At the HISS level, a (10-10) slab of WNi2 (space group P6/mmm) (d_slab = 3.5 Å) shows a DOS within ~0.2 eV of E_F of 0.429 states/eV per atom, a spin polarization near E_F of -19.23 % and a largest atomic spin magnetic moment of 1.015 μB. According to DFT (r2SCAN), a neutral boron interstitial defect in LaPd3S4 (space group Pm-3n) (32-atom cell, chemical potentials of the pure elements) has a ΔE_f of 2.19 eV. At the DFT-PBEsol level, Fr2MgF4 (space group I4/mmm) shows an E_f of -3.02 eV/atom. At the DFT (r2SCAN) level, a (11-20) slab of BaMgBiH (space group P3m1) (d_slab = 9.6 Å) shows an electron affinity (EA) of 2.47 eV. At the AM05 level, lead replacing scandium (site 2 of 2) in Sc2InAlN4 (space group P4mm) (substituted fraction x = 1/8) shows a computed electronic gap between occupied and empty levels of 0.000 eV. At the DFT-PBEsol level, a (010) slab of La2NiRuO6 (space group P21/c) (d_slab = 11.3 Å) (remark: doubtful) shows a surface energy of 1.23 J m-2. According to HSE12s, the (100) surface of Zr6PtPd (space group I4/mmm) (4.7 Å film) (remark: doubtful) has a DOS within ~0.2 eV of E_F of 0.749 states/eV per atom. At the DFT-PBEsol level, Sc2MnGe2 (space group P4/mbm) (remark: not the ground state) shows a computed band gap of 0.00 eV. According to DFT (r2SCAN), a (10-11) slab of Ta7Rh6 (space group R-3m) (d_slab = 8.8 Å) has a DOS within ~0.2 eV of E_F of 1.065 states/eV per atom. At the sX-LDA level, a neutral O vacancy (next to 3 Pt) in a sheet of SnPt2O6 (27-atom cell) (remark: doubtful: the run may have ended in a false, metastable or unconverged electronic or spin state) shows an electron affinity (EA) of 6.81 eV. At the PET-MAD-S 1.6 (machine-learned potential) level, Rb3LuF6 (space group C2/m) shows a bulk modulus B of 34 GPa. At the DFT-PBEsol level, a (11-20)-oriented film of RhCo3Pt (≈8 Å thick, Rh → Cu substitution at the outermost Rh sites) shows a net magnetic moment μ of 1.22 μB/atom. At the HISS level, a (001) slab of MnCoPt2Ni2 (space group P2/m) (d_slab = 6.3 Å) shows a DOS within ~0.2 eV of E_F of 0.251 states/eV per atom, a spin polarization near E_F of -12.66 % and a largest atomic spin magnetic moment of 4.057 μB. At the hybrid DFT (HSE06) level, Mg3N2 (space group P63/mmc) shows a computed minimum direct band gap of 2.534 eV. Measurements on Mg3N2 (Ia-3) find a band gap of 2.8 eV. According to DFT (r2SCAN), Ga3NPAs (space group P3m1) has a lattice constant a of 3.701 Å and a lattice parameter c of 18.13 Å. According to PET-OMAD-S (machine-learned potential), CaLa2Ir (space group R-3m) has an elastic stiffness coefficient c44 of 6.29 GPa, a Hill-averaged Poisson ratio of 0.391, a polycrystalline P-wave velocity of 2.145 km s⁻¹, a shear sound speed (polycrystalline) of 0.908 km s⁻¹ and a θ_D from the mean sound velocity of 92.92 K.